Calculated properties

1. ZrI2 [P63/mmc]: HSE06+D3, of the electrons alone, at long wavelengths refractive index anisotropy (Δn) 1.245, index of refraction 3.410
2. LiGaSe2 [Pna21]: DFT (r2SCAN) atomic volume 23.4 Å³ per atom [lab value: volume = 22.98 Å³/atom (diffraction)]
3. Lu4Pt3 [P4/mmm]: DFT (r2SCAN) magnetic moment per atom 0.00 μB/atom
4. KTh2V3O12 [C2/c]: DFT (r2SCAN) atomic volume 14.6 Å³ per atom
5. PrH3 [I4/mmm]: DFT (r2SCAN) atomic volume 10.3 Å³ per atom
6. SrZn2 [Imma]: phonons alone in PBEsol, at 300 K electron mean free path at room temperature 5.5 nm
7. KI3Cl2 [P21/m]: r2SCAN, of the electrons alone, at long wavelengths refractive index anisotropy (Δn) 0.645, index of refraction 2.002
8. alpha-NbO2: DFT (r2SCAN) magnetic moment per atom 0.00 μB/atom